Calculated properties

Formula & Symmetry & Case & Functional & Remark & Result & measured \\
\hline
2H-tantalum(IV) telluride & P6_3/mmc & - & HSE06+D3(BJ) & - & volume 24.7 A^3/atom & TaTe2 (C2/m): volume 26.32 Å³/atom (diffraction) \\
TaW4Cr4 & I4/mmm & - & PBEsol & - & DOS near EF (about ±0.2 eV) 0.554 states/eV per atom; isotropic shear modulus μ (Hill approximation) 121.6 GPa; E_Hill 319.5 GPa; C11 486.2 GPa; C12 186.6 GPa; C13 184.9 GPa & - \\
ordered Fe2In0.5Ga0.5N & P-6m2 & - & r²SCAN & doubtful & ΔHf 0.13 eV atom⁻¹ & - \\
PdAgSb4 & P4/mmm & - & HSE06 & - & DOS near EF (about ±0.2 eV) 0.341 states/eV per atom & - \\
praseodymium oxytelluride & P-3m1 & - & PBEsol & - & theoretical density 7.322 g/cm3; average nearest-neighbour interatomic distance 2.507 Å; lattice parameter a 3.955 Å; lattice constant c 7.392 Å; mean distance d_avg of the 6 nearest atoms from the Te site 3.206 Å & - \\
PbCd2SeTe2 & I4/mmm & - & MACE-MPA-0 (machine-learned potential) & without LO-TO splitting & highest optical phonon frequency at Γ 103 cm⁻¹ & - \\
GdCu2 & Imma & +1.5% biaxial strain in the (001) plane & SevenNet-l3i5 (machine-learned potential) & - & strain energy Es 1.890 meV atom⁻¹; average in-plane stress (tensile positive) 1.102 GPa & - \\
Sc2MnTeO8 & Cmmm & spins ferromagnetic & HSE06 & - & strong-absorption onset (α = 10 μm⁻¹) 3.607 eV; reflectance at 589 nm 15.01 %; 589 nm refractive index 2.265; extinction coefficient at 589 nm 0.000; 193 nm refractive index 2.075; extinction coefficient at 193 nm 0.945 & - \\
BaSrInVO6 & F-43m & - & TM & - & volume 13.1 A^3/atom & - \\
Au3Ga & Immm & - & optB88-vdW & doubtful: it includes the strain energy of another functional's geometry & ΔHf -0.04 eV atom⁻¹ & - \\
tetrataenite (NiFe) & - & +2.25% uniaxial strain along [110] & LDA & - & volume 10.4 A^3/atom & unstrained NiFe (P4/mmm): volume 11.49 Å³/atom (diffraction) \\
MnFeHfGa2 & I-4m2 & - & r²SCAN & - & ΔHf -0.24 eV atom⁻¹ & - \\
Mg2Ge2P3As & C2 & - & PBEsol & - & lowest optical phonon frequency at Γ (imaginary shown as negative) 86.45 cm⁻¹ & - \\
C6H7NTe3 & P2_1/m & - & LDA & doubtful: it includes the strain energy of another functional's geometry & ΔHf 0.19 eV atom⁻¹ & - \\
S & Pnnm & - & rev-vdW-DF2 & doubtful & harmonic mean of the directional hole effective masses 1.637 m_0 & - \\
C10H2F4O2S & P-1 & - & rVV10 & - & volume 11.5 A^3/atom & volume 11.88 Å³/atom (120 K, diffraction) \\
TiMnFe2Ir2Al2 & P-4m2 & - & mBEEF & - & magnetic moment 0.89 Bohr magnetons per atom & - \\
strontium chromate(VI) & Pnma & on the lattice of BaCrO4 & r²SCAN & - & average nearest-neighbour interatomic distance 1.819 Å; mean distance d_avg of the 12 nearest atoms from the Sr site 2.973 Å & - \\
AlBAs2 & R3m & - & MACE-MPA-0 (machine-learned potential) & - & ΔHf -0.02 eV atom⁻¹ & - \\
ordered In0.4Ga0.6P0.8Sb0.2 & Cm & +2.4% uniaxial strain along [010], other dimensions held & GAM & - & electron effective mass 0.08 m_0 & - \\
Ag4Zn2TiGeTe8 & C2 & - & PBEsol & - & volume 29.5 A^3/atom & - \\
HfS & P63/mmc & - & LDA & - & θD from elastic constants 413.6 K & - \\
ordered Sr2AsCl0.5Br0.5 & P-1 & at 6 GPa & HSE06 & - & calculated energy band gap 0.81 eV & - \\
SnSe & I4/m & +1.6% biaxial strain in the (001) plane, other dimensions held & HSE06 & - & average nearest-neighbour interatomic distance 2.705 Å; smallest first-neighbour distance of selenium 2.705 Å; maximum distance from Se to its first-shell neighbors 3.323 Å & - \\
C6H2Br4 & P2_1/c & - & rVV10 & - & theoretical density 3.164 g/cm3; average nearest-neighbour interatomic distance 1.467 Å; lattice parameter a 3.889 Å; unit-cell parameter b 10.29 Å; lattice constant c 10.52 Å; interaxial angle β in the conventional cell 101.0 ° & - \\
MnAgCuAl & F-43m & - & LDA & - & DOS near EF (about ±0.2 eV) 0.348 states/eV per atom; mean Fermi speed 7.447 10⁵ m/s; degree of spin polarisation around EF -5.33 %; highest spin moment of any atom 3.327 μ_B; magnetocrystalline anisotropy energy (positive for an easy axis) 0.000 meV atom⁻¹; magneto-crystalline anisotropy energy (MAE) per volume (positive values favour an easy axis) 0.000 MJ/m³ & - \\
tetragonal calcium titanium trioxide perovskite & - & -3% biaxial strain in the (001) plane & rigid-ion Morse (force field) & - & strain energy Es 19.41 meV atom⁻¹; average in-plane stress (tensile positive) -9.646 GPa & - \\
CaHfPb2O6 & F-43m & - & PBEsol & - & ΔHf -2.04 eV atom⁻¹ & - \\
Mg3ZnPb2S4Se2 & P1 & +1.5% biaxial strain in the (001) plane, other dimensions held & PBEsol & - & harmonic mean of the directional hole effective masses 1.195 m_0; strain energy Es 3.456 meV atom⁻¹; average in-plane stress (tensile positive) 1.459 GPa & - \\
Ag7Pt & C2/m & - & r²SCAN+rVV10 & - & volume 16.6 A^3/atom & - \\
Pb4CdS3Se2 & R3m & - & PBEsol & - & ΔHf -0.53 eV atom⁻¹ & - \\
BaCe4Y4 & I4/mmm & - & r²SCAN & - & volume 32.6 A^3/atom & - \\